Task: estimate the hybrid DFT (HSE06) result for CsSi8H in P21/m.
Answer: calculated smallest direct band-gap energy Eg,dir 1.61 eV

Task: estimate the DFT (r2SCAN) result for the (0001) surface of OsTc7N4 in P63/mmc.
Answer: surface energy per unit area 1.8 J/m^2

Q: What does hybrid DFT (HSE06) give for Ba3ScN3 in C2/m?
A: The calculated bandgap is 1.7 eV.

Q: What does hybrid DFT (HSE06) give for ZrSnSi2Se6 in C2?
A: The calculated bandgap is 1.5 eV.

Task: estimate the DFT (r2SCAN) result for D03 TaW3.
Answer: bulk elastic modulus 292 GPa

Task: estimate the hybrid DFT (HSE06) result for Ag3NbSe4 in P-43m.
Answer: calculated bandgap 2.2 eV

Task: estimate the DFT (PBEsol) result for KNb3O6F3 in C2.
Answer: net magnetic moment μ 0.0 Bohr magnetons per atom

Task: estimate the Boltzmann equation in PET-OMat, on a structure that the potential relaxed and DFT didn't result for CuPtO2 in Pmna (temperature: 300) (remark: without scattering by spins).
Answer: orientationally averaged κph at T = 300 K from the BTE with MLIP force constants 26.84 W m⁻¹ K⁻¹, lattice thermal conductivity along the most conductive direction at 300 K from the Boltzmann transport equation with a machine-learned potential 34.31 W m⁻¹ K⁻¹, lattice thermal conductivity along the least conductive direction at 300 K (BTE, machine-learned potential) 18.78 W m⁻¹ K⁻¹, κL anisotropy (max/min) at 300 K from the phonon BTE with an ML potential 1.83, average isotopically pure lattice thermal conductivity at 300 K (BTE, machine-learning potential) 27.27 W m⁻¹ K⁻¹ and lattice thermal conductivity along the a axis at 300 K from the Boltzmann transport equation with a machine learning interatomic potential 34.31 W m⁻¹ K⁻¹

Q: What does perturbation theory (r²SCAN) give for CuAs2 in P21/c (temperature: 600, bands: hse06, carriers: electrons, doping: 19)?
A: The high-frequency dielectric constant ε∞ used in the AMSET calculation is 19.6.

Task: estimate the DFT (r2SCAN) result for BaSrAgInP2H2 in Pmna.
Answer: mass density 5.08 g/cm3, formation energy ΔEcp relative to the most competing phases 42 meV atom⁻¹ and crystal binding energy relative to isolated atoms 3.24 eV/atom

Task: estimate the DFT (r2SCAN) result for BaPd2Al2 in I4/mmm.
Answer: intermediate-to-maximum principal plasma frequency ratio 1, solar-weighted absorptance of a planar surface 30 %, luminous transmittance in daylight (10 nm film) 51 %, plasmonic quality factor −ε1/ε2 at 633 nm 1.25, reflectance at 633 nm 73 % and difference in reflectivity between polarization directions at a wavelength of 633 nm 8 points

Q: What does DFT (r2SCAN) give for ZnTi2N3 in C2/m?
A: The enthalpy of formation is -1.3 eV/atom.

Q: What does DFT (PBEsol) give for TiTaO4 in Pmc21?
A: The net magnetic moment μ is 0.2 Bohr magnetons per atom.

Task: estimate the r²SCAN0 result for sodium holmium fluoride in C2/c.
Answer: enthalpy of formation -4.1 eV/atom
Experiment gives NaHoF4 (alloy, P-6) a formation enthalpy of -2308 kJ/mol (298 K, oxide melt solution calorimetry).

Task: estimate the Boltzmann equation in r²SCAN+U result for CoAl(BO3)2 in R-3 (temperature: 300).
Answer: r2SCAN+U direction-averaged lattice thermal conductivity κL at 300 K 47.4 W m⁻¹ K⁻¹, κ_lat along the lowest-conductivity axis (T = 300 K, BTE, r²SCAN+U) 40.85 W m⁻¹ K⁻¹, ratio of κph along the most conductive direction to that along the least conductive (300 K, Boltzmann equation, r²SCAN+U) 1.24, mean fractional linewidth ⟨Γ/ω⟩ at T = 300 K from the r2SCAN+U phonon Boltzmann equation 0.48 % and coherence fraction κC/κL at 300 K (r2SCAN+U, BTE) 0.60 %

Task: estimate the r²SCAN+U result for Mo2P2O11 in Cm.
Answer: bulk elastic modulus 69 GPa

Q: What does DFT (r2SCAN) give for Cd2Sn3O8 in C2/m?
A: The enthalpy of formation is -1.7 eV/atom.

Task: estimate the DFT (r2SCAN) result for Dy12Pb4B3C in Im-3m.
Answer: enthalpy of formation -0.6 eV/atom

Q: What does DFT (r2SCAN) give for the (100) face of CsTlP2S6 in Imm2?
A: The surface energy per unit area is 0.1 J/m^2.

Q: What does hybrid DFT (HSE06) give for sodium bismuth tungstate in I-4?
A: The calculated smallest direct band-gap energy Eg,dir is 4.74 eV.
Experimentally, NaBiW2O8 (alloy, I41/a) has a band gap of 3.6 eV (10 K, optical transmission).

Q: What does DFT (PBEsol) give for Ti4Ir3 in C2/m?
A: The modulus of elasticity in shear is 76 GPa and the elastic modulus is 205 GPa.

Task: estimate the DFT (r2SCAN) result for the (110) surface of Li2HfPt2Au in P4/mmm.
Answer: vacuum work function 4.0 eV

Task: estimate the DFT (r2SCAN) result for Sc3S4 in C2/m (spin-orbit: if heavy).
Answer: lowest principal value of ρe-ph at 300 K from r2SCAN with any correction for spin-orbit interaction 27.81 μΩ cm, maximum-to-minimum directional resistivity ratio from r2SCAN with any spin-orbit coupling correction 1.55, r2SCAN Ziman electron-phonon resistivity at 77 K, SOC-corrected where applicable 3.38 μΩ cm, phonon-limited TCR at 300 K (r2SCAN, including any SOC correction) 0.393 % per K, electron Drude lifetime τD at T = 300 K from r2SCAN, with spin–orbit correction if any 14.0 fs and unscreened plasma frequency ωp from the r²SCAN functional 3.22 eV

Q: What does hybrid DFT (HSE06) give for Ag2CdGeS4 in P-42m?
A: The calculated bandgap is 1.4 eV.
In experiments on Ag2CdGeS4 (orthorhombic), the band gap is 2.32 eV.